CuGaC4N4 (P-43m): theory against experiment

Lattice constant a
- calculated, HSE06: 5.867 Å
- calculated, r²SCAN: 5.811 Å
- measured: 5.729 Å (X-ray powder diffraction)